Computed values

compound & space group & system & theory & result & observed \\
\hline
MgPb$_3$S$_3$Se & R3m, No. 160 & - & HSE06 & lattice constant a 4.106 Å; lattice constant c 40.96 Å; density 6.838 g/cm³; mean distance to the nearest neighbour 2.884 Å & - \\
HfO$_4$Zn$_2$ & C2/m, No. 12 & (010) biaxial strain, ε = +1% & HSE06 & lattice constant a 11.29 Å; lattice constant b 3.236 Å; lattice constant c 5.236 Å; density 6.769 g/cm³; mean distance to the nearest neighbour 1.961 Å; shortest distance from Zn to its first shell of neighbours 1.912 Å & - \\
In3Al3Sb2As4 & P3m1 & at 1 GPa & HSE06 & lattice constant a 4.262 Å; lattice constant c 20.84 Å; density 4.907 g/cm³; mean distance to the nearest neighbour 2.557 Å; shortest distance from Al to its first shell of neighbours 2.440 Å; longest distance from Al to its first shell of neighbours 2.649 Å & - \\
Hf$_4$S$_6$Se$_4$Ti & P3m1, No. 156 & uniaxial [1$\bar{1}$00] strain of +1% & r²SCAN+D3(BJ) & lattice constant a 3.667 Å; lattice constant c 29.82 Å; density 6.110 g/cm³; mean distance to the nearest neighbour 2.551 Å; shortest distance from Se to its first shell of neighbours 2.591 Å; longest distance from Se to its first shell of neighbours 2.666 Å & - \\
CdHfN$_2$ & R$\bar{3}$m, No. 166 & - & r2SCAN & lattice constant a 3.286 Å; lattice constant c 16.27 Å; density 10.45 g/cm³; mean distance to the nearest neighbour 2.276 Å & - \\
Ba$_2$CuIr & R3m, No. 160 & - & r2SCAN & lattice constant a 4.389 Å; lattice constant c 25.45 Å; density 6.224 g/cm³; mean distance to the nearest neighbour 2.887 Å; shortest distance from Cu to its first shell of neighbours 2.534 Å; longest distance from Cu to its first shell of neighbours 2.534 Å & - \\
CsGeSb & P3m1, No. 156 & - & r2SCAN & lattice constant a 4.284 Å; lattice constant c 6.858 Å; density 4.987 g/cm³; mean distance to the nearest neighbour 3.054 Å & - \\
InNiSb & F-43m & - & r2SCAN & lattice constant a 6.218 Å; density 8.159 g/cm³; mean distance to the nearest neighbour 2.692 Å & - \\
antiperovskite BInSc$_3$ & - & - & PBEsol & lattice constant a 4.638 Å; density 4.335 g/cm³; mean distance to the nearest neighbour 2.511 Å; mean distance from In to its 12 nearest neighbours 3.280 Å & a = 4.56 Å (diffraction) \\
BIn$_2$P$_3$ & I$\bar{4}$m2, No. 119 & (001) biaxial strain, ε = -1% & r2SCAN & lattice constant a 3.732 Å; lattice constant c 17.36 Å; density 4.579 g/cm³; mean distance to the nearest neighbour 2.307 Å; shortest distance from B to its first shell of neighbours 2.137 Å; longest distance from B to its first shell of neighbours 2.137 Å & - \\
beta-BMn & - & - & r2SCAN & lattice constant a 5.482 Å; lattice constant b 2.957 Å; lattice constant c 4.107 Å; density 6.560 g/cm³; mean distance to the nearest neighbour 1.977 Å & a = 5.563, b = 2.977, c = 4.147 Å (300 K, diffraction, on the paper's own axes), density = 6.45 g/cm³ (orthorhombic, 298 K) \\
TiS2 & P63mc & +1.6% biaxial strain in the (0001) plane & r²SCAN+D3(BJ) & lattice constant a 3.458 Å; lattice constant c 11.52 Å; density 3.117 g/cm³; mean distance to the nearest neighbour 2.428 Å; shortest distance from S to its first shell of neighbours 2.427 Å; longest distance from S to its first shell of neighbours 2.431 Å & unstrained TiS2 (P-3m1): density = 3.22 g/cm³ (293 K) \\